{"formula": "Si2CN4", "sg": "Aea2", "case": "Ni_{Si}, 12.5% Ni-doped", "xc": "PBEsol", "net spin magnetization integrated over the cell [Bohr magnetons]": 3.981, "largest single-site spin moment (m_max) [Bohr magnetons]": 1.714}
{"formula": "Rb5H3Cl2(010) slab", "sg": "C2/m", "case": "8.7 Å thick layer", "xc": "r²SCAN", "remark": "doubtful: the cells may differ in a second way, such as a distortion that only some of them made, so their differences needn't come from the stated change", "γ_surf [J m-2]": 0.23}
{"formula": "rhombohedral Ir3Te8", "case": "I_{Te} (4-fold site), 1 out of 32", "xc": "r²SCAN", "ΔE_sub [eV]": 0.85}
{"formula": "L12 Ni3Fe", "sg": "Pm-3m", "case": "(311) surface, 4.2 Å film", "xc": "HSE06", "remark": "doubtful: the run may have ended in a false, metastable or unconverged electronic or spin state", "work function Φ [eV]": 4.37}
{"formula": "NbPd3Au5", "sg": "Imm2", "xc": "PBEsol+DMFT", "largest paramagnetic-state d-shell local moment at long times [Bohr magnetons]": 0.451, "largest instantaneous d-electron local moment [Bohr magnetons]": 1.819, "m*/m_band": 1.165}
{"formula": "In4P2AsSb", "sg": "Amm2", "xc": "r2SCAN+SOC", "remark": "doubtful: it includes the strain energy of another functional's geometry", "formation energy [eV per atom]": -0.31}
{"formula": "molybdenite (MoS2)", "sg": "P63/mmc", "case": "Cu_{Mo}, 25% Cu-doped", "xc": "r2SCAN-L", "theoretical energy gap between occupied and unoccupied states [eV]": 0.000}
{"formula": "Pt3Cu2Al3", "sg": "P4mm", "case": "neutral H_{i}, 32-atom host supercell", "xc": "optB88-vdW", "density of states within about 0.4 eV of the Fermi energy [states/eV per atom]": 0.354}
{"formula": "Mg3Au2Zn4", "sg": "C2/m", "xc": "PET-MAD-S 1.6 (machine-learned potential)", "remark": "without LO-TO splitting", "highest Γ-point phonon frequency [cm⁻¹]": 273}
{"formula": "TiTa", "sg": "P4/mmm", "xc": "PET-OMAD-S (machine-learned potential)", "mean atomic volume [A^3/atom]": 17.0}
{"formula": "Ba3HfFe2O9", "sg": "P-3m1", "case": "neutral O_{i}, 30-atom cell, μi = μi(pure element)", "xc": "PBEsol", "remark": "doubtful: two programs disagree under PBEsol", "formation energy [eV]": 1.31}
{"formula": "Cr3C2", "sg": "Cmcm", "xc": "PBEsol", "density of states within about 0.2 eV of the Fermi energy [states/eV per atom]": 0.703}
{"formula": "CaSnO3", "sg": "R-3", "case": "Ru_{Sn}, 1 out of 8", "xc": "r2SCAN0", "remark": "doubtful", "theoretical largest gap near EF [eV]": 3.557, "observed": "undoped CaSnO3 (R-3): band gap 4.4 eV (powder, optical absorption)"}
{"formula": "Ti3Nb3Ge2Si(10-10) slab", "sg": "P-62m", "case": "5.9 Å thick layer", "xc": "PET-OMAD-S (machine-learned potential)", "γ_surf [J m-2]": 2.32}
{"formula": "CsRbSn4Br10", "sg": "I422", "xc": "r²SCAN", "formation energy [eV per atom]": -1.28}
{"formula": "FeRh2Al3", "sg": "P4/mmm", "case": "neutral Fe-on-Rh antisite, 24-atom cell", "xc": "LDA", "density of states within about 0.4 eV of the Fermi energy [states/eV per atom]": 0.567, "DOS spin polarization near EF [%]": -30.11, "net spin magnetization integrated over the cell [Bohr magnetons]": 2.006, "largest single-site spin moment (m_max) [Bohr magnetons]": 1.123}